DFT results

| crystal | space group | system | method | remark | cell volume per atom [A^3/atom] | experiment |
|---|---|---|---|---|---|---|
| Ga5AlN6 | Cm, #8 | - | PET-OMAD-S (machine-learned potential) | - | 11.2 | - |
| EuCo2Al9 | P6/mmm | at 15 GPa | PET-OMat-S (machine-learned potential) | - | 15.2 | EuCo2Al9 (P6/mmm) at ambient pressure: volume 17.40 Å³/atom (293 K, diffraction) |
| CaPbTi2O5S | Amm2, #38 | - | r2SCAN+rVV10 | - | 14.6 | - |
| ordered W0.5Mo0.5Zn6 | R-3m, #166 | -1.5% biaxial strain in the (0001) plane | MACE-MPA-0 (machine-learned potential) | - | 15.9 | - |
| CdHgTe2 | P3m1 | - | PET-OMAD-S (machine-learned potential) | - | 34.4 | - |
| ZnMn2O4 | I41/amd, #141 | +1.2% uniaxial strain along [001] | PBEsol | not the ground state | 10.8 | unstrained ZnMn2O4 (I41/amd): volume 10.80 Å³/atom (diffraction) |
| CuIn2SbS2 | I-4m2 | - | PET-MAD-S 1.6 (machine-learned potential) | - | 25.3 | - |
| Mn2SbBr | R3m | - | rev-vdW-DF2 | - | 22.5 | - |
| Ga3AlO6 | Cm | at 9 GPa | SevenNet-l3i5 (machine-learned potential) | - | 10.0 | - |
| YLuO3 | R32, #155 | - | MACE-MPA-0+D3(BJ) (machine-learned potential) | - | 14.0 | - |
| MgZnSbI | P3m1, #156 | - | PBE+D3 | - | 34.1 | - |
| Li2S | Pn-3m, #224 | - | PET-OMAD-S (machine-learned potential) | - | 23.2 | Li2S (Fm-3m): volume 15.62 Å³/atom (diffraction) |
| ordered Sn0.5Ge0.5 | P63/mmc, #194 | - | GFN1-xTB (tight binding) | doubtful: it relaxed to a cell whose proportions differ from the given one's by over 8% | 21.4 | - |
| AgCoO2 | R-3m, #166 | - | PET-OMat-S (machine-learned potential) | - | 10.7 | - |
| ordered RbCl0.8I0.2 | P4/mmm, #123 | at 1.5 GPa | MACE-MPA-0 (machine-learned potential) | - | 35.3 | - |
| LuSc2CoSi3 | C2/m, #12 | - | PBE | - | 17.3 | - |
| Li3Os3PdO8 | R-3m, #166 | - | PBEsol | - | 10.2 | - |
| PbAl2ZrO6 | P4/mmm, #123 | - | r2SCAN | - | 10.2 | - |
| α-NaVO3 | - | - | SevenNet-0 (machine-learned potential) | - | 15.0 | NaVO3 (Cc): volume 13.74 Å³/atom (diffraction) |
| Sn2GeSi | R3m | - | r2SCAN | - | 28.0 | - |
| ScNbO4 | Cmmm | - | PBE | - | 12.1 | - |
| ordered Ge0.5Si0.5O2 | C2, #5 | - | optB88-vdW | - | 14.4 | - |
| RuCo3 | R-3m, #166 | -3% biaxial strain in the (0001) plane | PBEsol | - | 10.7 | - |
| ordered Hf0.25Zr0.75O2 | I-42m, #121 | - | PBEsol | - | 11.0 | - |
| TiV2Si6 | C222, #21 | - | PBEsol | - | 12.9 | - |
| HfO2 | Pca21, #29 | +3% biaxial strain in the (001) plane | PBEsol | - | 11.4 | unstrained HfO2 (P21/c): volume 11.53 Å³/atom (diffraction) |
| ordered Sn0.5Ge0.5O2 | I41md, #109 | +3% biaxial strain in the (001) plane | revPBE+D3 | - | 11.9 | - |
| Ba3HfSn2O9 | P4/mmm, #123 | -2% biaxial strain in the (001) plane | r2SCAN | - | 13.8 | - |
| Al4P2AsSb | P-42m, #111 | -3.6% uniaxial strain along [110] | GFN1-xTB (tight binding) | - | 21.9 | - |
| TaNbS5 | I4mm, #107 | at 3 GPa | PET-OMAD-S (machine-learned potential) | - | 31.4 | - |
| Mo4SeS | P-3m1 | - | rev-vdW-DF2 | - | 16.2 | - |
| Li2Be2SiS | P4mm | - | PBE | - | 13.6 | - |